Computed values

crystal	space group	system	functional	average volume per atom [Å^3/atom]	measured
silicon diselenide (SiSe2)	P41212	-	PET-OMat-S (machine-learned potential)	22.0	SiSe2 (Ibam): volume 28.28 Å³/atom (diffraction)
Zr2InAl	P4/mmm	-	BLYP	21.6	-
Ti4AlGeN2	P-6m2	-	LDA	12.4	-
N4S5	P21	-	r²SCAN+D3(BJ)	19.5	-
KAuSe2	P4/mbm	-3% biaxial strain in the (100) plane	HISS	27.2	unstrained KAuSe2 (P4/mbm): volume 27.16 Å³/atom (diffraction)
CuZr2As3	P-4m2	-	r²SCAN+SOC	18.5	-
GaAl4N2As3	I-4m2	-	SG4	16.7	-
ZrCuSi	P-6m2	-	rev-vdW-DF2	15.9	-
K4SiGeAs4	I222	-	GGA-PBEsol	29.6	-
titania-II	Pbcn	-	r²SCAN	10.2	TiO2 (P42/mnm): volume 10.41 Å³/atom (diffraction)
W7Cu	C2/m	-	HSE	15.5	-
Zn3Cu	Pmmm	-	r²SCAN	13.2	-
chalcopyrite CdSnAs2	I-42d	+1% uniaxial strain along [110]	HISS	27.9	-
KHClI	Pm	at a pressure of 2 GPa	r²SCAN	27.5	-
Ga2GeS	I-42d	-	PET-MAD-S 1.6 (machine-learned potential)	22.1	-
Si2CSn	Fmm2	biaxial ε∥ = -1.5%, (010) plane	HISS	17.8	-
MgCdSi2As4	I-4	-	PET-OMAD-S (machine-learned potential)	23.5	-
Zr2SnS2Se4	P3m1	-	HSE06+D3(BJ)	23.1	-
NbGa	Cmcm	-	PET-OMat-S (machine-learned potential)	16.8	-
SrAg2GaSi	I4mm	-	r²SCAN+D3(BJ)-ATM	20.7	-
TaV3Ga2C2	P3m1	-	LDA	11.9	-
Ta4Re	R-3m	-	HSE03	17.2	-
IrPSe	P213	-	HSEsol+SOC	16.0	-
Cd3Hg2S4Te	Imm2	biaxial ε∥ = -3%, (100) plane	r²SCAN	26.6	-
YZrPd2Sb2	P-3m1	-	MACE-MPA-0 (machine-learned potential)	21.5	-
AuTlI2Br2	C2/c	-	vdW-DF-C09	32.9	-
PtRu	R-3m	-	LDA	13.9	-
B19 MoRh	-	-	r²SCAN	14.5	-
InSbSe3	Cmc21	-	r²SCAN+D3(BJ)-ATM	26.9	-
TaPt2	Cmcm	-	MS-B86bl	15.9	volume 15.90 Å³/atom (diffraction)
TiNbN	P4/nmm	-	HSE	12.6	-
AgAlSn	F-43m	-	r²SCAN	21.9	-